Simulation summary

2H-WS₂, gold-on-tungsten substitution (Au(W)), 1 in 8 | vdW-DF-C09 (remark: doubtful) | substitution energy 6.62 eV
MnP4 [Cc], Fe substituting for Mn (site 2 of 2), 1 in 8 | WC | net spin moment of the cell 1 μB | largest spin moment on one atom 0.642 μB
triclinic CuSiF₆ [#2] | PBEsol+D3 | largest spin moment on one atom 0.737 μB
orthorhombic Sn₂Ge₈Se₃S₃Te₄ [#38] | PET-MAD-S 1.6 (machine-learned potential) | formation energy -0.12 eV per atom
monoclinic GeO₂(001) surface, 9.6 Å film | DFT-PBEsol | computed smallest direct gap 2.058 eV [lab value: bulk GeO2 (rutile, P42/mnm): band gap 4.6 eV (single crystal, spectroscopic ellipsometry)]
CoSb2-type IrN₂, arsenic-on-nitrogen substitution (As(N)) (site 1 of 2), 1 in 32 | optB88-vdW (remark: doubtful: it includes the strain energy of another functional's geometry) | substitution energy 2.19 eV
Pt2Cu [I4/mmm], (001) surface, 5.6 Å film | LDA+SOC | work function 6.02 eV
monoclinic V₂MgO₆ [#12] | DFT-PBEsol | computed widest gap near the Fermi level 2.538 eV | computed gap between filled and empty levels 2.538 eV
monoclinic SnWS₄ [#8], freestanding sheet, 1 layer | DFT-HSE06 | computed band gap 0.00 eV
monoclinic Hg₂Cd₂SSe₃ [#6], neutral cadmium vacancy (V(Cd)) (next to 1 S and 3 Se), 32-atom cell, from the pure elements | DFT-r2SCAN | formation energy 3.50 eV
PtPd4Cu4 [I4/mmm], (001) surface, 5.6 Å film | r2SCAN+rVV10 (remark: doubtful: it includes the strain energy of another functional's geometry) | surface energy 2.07 J/m²
orthorhombic B₂NP(110) surface [#26], 10.0 Å film | PBEsol+D3(BJ) | electron affinity 4.24 eV
γ-Ni | vdW-DF-cx | density of states within about 0.4 eV of the Fermi level 1.520 states/eV per atom | spin polarisation near the Fermi level -66.50 % | largest spin moment on one atom 0.641 μB [lab value: ordered moment 0.6 μB (for Ni, reduced to saturation at 0 K)]
monoclinic WCoYNaO₆ [#4], neutral yttrium antisite on the sodium site (Y(Na)), 40-atom cell, from the pure elements | DFT-PBEsol | formation energy -3.31 eV
La6In2Sb [P-62m] | v2-sregTM | density of states within about 0.2 eV of the Fermi level 1.240 states/eV per atom
TiMnCoGe [F-43m], (110) surface, 4.1 Å film | PBEsol+SOC (remark: doubtful) | surface energy 2.18 J/m²
tetragonal GaIn₄P₅ [#119] | DFT-PBEsol | transverse speed of sound in a polycrystal 2.734 km/s | elastic Debye temperature 313.4 K
tetragonal AgScSe₂ [#113], neutral scandium vacancy (V(Sc)), 32-atom cell, from the pure elements | PET-OMat-S (machine-learned potential) | formation energy 5.18 eV
monoclinic Bi₄Y₃Ca(010) surface [#13], 8.8 Å film | DFT-r2SCAN | density of states within about 0.2 eV of the Fermi level 0.401 states/eV per atom
orthorhombic In₃Cs [#22], neutral indium vacancy (V(In)) (6-fold site), 24-atom cell | DFT-r2SCAN (remark: doubtful: a label or description may not fit the structure that was computed) | mean outward shift of the defect site's first shell of neighbours -0.449 Å | largest shift of a host atom 2.734 Å
triclinic Hg₂MgO₃ [#1] | HSE06+D3(BJ) | computed band gap 1.56 eV
orthorhombic NiScSi₃ [#65], neutral silicon vacancy (V(Si)) (site 3 of 3), 50-atom cell | DFT-HSE06 | density of states within about 0.4 eV of the Fermi level 0.232 states/eV per atom
spinel Ga₂ZnO₄, beryllium-on-zinc substitution (Be(Zn)), 1 in 4 | AM05 (remark: doubtful: it includes the strain energy of another functional's geometry) | substitution energy -1.36 eV
tetragonal Al₃Zn₄CuLa₂ [#115], cadmium-on-aluminum substitution (Cd(Al)) (4-fold site), 16.7% Cd | optB88-vdW | density of states within about 0.4 eV of the Fermi level 0.510 states/eV per atom